We ran r²SCAN on Ti2SnO6 (C2) (-1% biaxial strain in the (001) plane) and found that its calculated band gap is 4.19 eV.

When GaTaCGe (P3m1) (+2% biaxial strain in the (0001) plane) is calculated with GGA-PBE, the calculated band gap is 0.00 eV.

When In2GaP2As (Imm2) is calculated with PBE0@PBE, the calculated band gap is 1.83 eV.

When PdNiAgIn2 (P3m1) (-0.75% biaxial strain in the (0001) plane) is calculated with GGA-PBEsol, the calculated band gap is 0.00 eV.

We ran HSE on InGa3Se4 (P3m1) and found that its calculated band gap is 1.44 eV.

When Al3NP2 (No. 156) (under biaxial strain of -3% in the (0001) plane) is calculated with B3LYP, the calculated band gap is 1.19 eV.

When SnHfSi2O8 (No. 47) is calculated with GGA-PBE, the calculated band gap is 1.71 eV.

We ran HSE06@PBE on ilmenite-type LiAsO3 (R-3) (-1.6% biaxial strain in the (0001) plane) and found that its calculated band gap is 5.89 eV.

We ran GGA-PBEsol on WSiC2 (No. 156) (applied [1-100]–[0001] shear of +3%) and found that its calculated band gap is 0.00 eV.

We ran HSE06@PBE on In3Ga2N5 (Cm) (+1.5% uniaxial strain along [010]) and found that its calculated band gap is 1.14 eV.

We ran GGA-PBEsol on HfW2CN2 (P3m1) (at 2 GPa) and found that its calculated band gap is 0.00 eV.

When CaCu5-type LaNi5 is calculated with RPBE, the calculated band gap is 0.00 eV. When LaNi5 (P6/mmm) is measured, the band gap is 0 eV (a metal, no gap).

We ran GGA-PBE on an atomically thin sheet of InS (in the unit cell of InSe) and found that its calculated band gap is 1.03 eV.

We ran GGA-PBEsol on Ti2NbVN4 (R3m) (-3% biaxial strain in the (10-10) plane) and found that its calculated band gap is 0.00 eV.

When MgZn2O3 (No. 8) (under biaxial strain of +2.4% in the (100) plane) is calculated with GGA-PBEsol, the calculated band gap is 1.38 eV. Experiment gives MgZn2O3 (alloy, P63mc) a band gap of 3.99 eV (film, optical transmission).

When AlB3N2P2 (No. 156) is calculated with DFT-LDA, the calculated band gap is 0.85 eV.